Calculated properties

SCAN run on InGaAl2N4 (P-42m) finished: mean electron effective mass = 0.22 m_e
rev-vdW-DF2 run on vanadium oxide (VO4) (C2/c, #15) finished: calculated band gap = 1.28 eV
HSE06 hybrid DFT run on manganese bismuth sulfide (MnBi2S4), two-dimensional (2D) nanosheet finished: ionization energy = 6.23 eV
rev-vdW-DF2 run on WMoP2I2 (P-6m2, #187) finished: lattice constant a = 3.374 Å, lattice constant c = 12.37 Å, density = 8.110 g/cm³, mean distance to the nearest neighbour = 2.626 Å
PET-OMat-S (machine-learned potential) run on cubic tungsten(VI) oxide, under biaxial strain of +2.4% in the (001) plane (remark: without LO-TO splitting) finished: highest zone-center phonon frequency = 602 cm-1
r²SCAN+rVV10 run on InBNP (P-6m2, #187) (remark: doubtful: it relaxed to a cell whose proportions differ from the given one's by over 8%) finished: volume = 18.1 Å³/atom
vdW-DF-cx run on PbGe2Te3 (Immm, #71) finished: formation energy = -0.21 eV/atom
GLLB-SC run on GaAl2InO6 (R3) (remark: doubtful) finished: hole mass (harmonic mean over directions) = 2.059 m_e
DFT-LDA run on CdZnSSe (P3m1) finished: calculated band gap = 0.61 eV; vs lab value: Cd0.5Zn0.5S0.5Se0.5 (wurtzite, P63mc): band gap = 2.43 eV (film, 300 K, optical transmission)
GGA-PBEsol run on Cs2TiCl6 (Fm-3m) finished: volume = 29.3 Å³/atom; vs lab value: volume = 29.64 Å³/atom (diffraction)
GGA-PBEsol run on intermetallic AuGaAl (F-43m, #216) finished: lowest optical phonon at the zone centre (negative if imaginary) = 164.8 cm⁻¹
GGA-PBEsol run on wurtzite aluminum antimonide finished: volume = 29.3 Å³/atom; vs lab value: AlSb (F-43m): volume = 28.86 Å³/atom (diffraction)
r²SCAN+D3(BJ) run on ordered AlSb0.25As0.75 (P-43m, #215), fixed Ga4SbAs3 cell finished: calculated band gap = 1.06 eV
DFT-LDA run on AuBSi (P63/mmc), on the lattice of AgBSi finished: density of states within about 0.2 eV of the Fermi level = 0.163 states/eV per atom
HSE06@PBE run on LiInPCl (R3m) finished: calculated band gap = 1.65 eV
EAM (force field) run on intermetallic TiCoAgAl (P4mm, #99) (remark: doubtful: it relaxed to a cell whose proportions differ from the given one's by over 8%) finished: bulk modulus = 108 GPa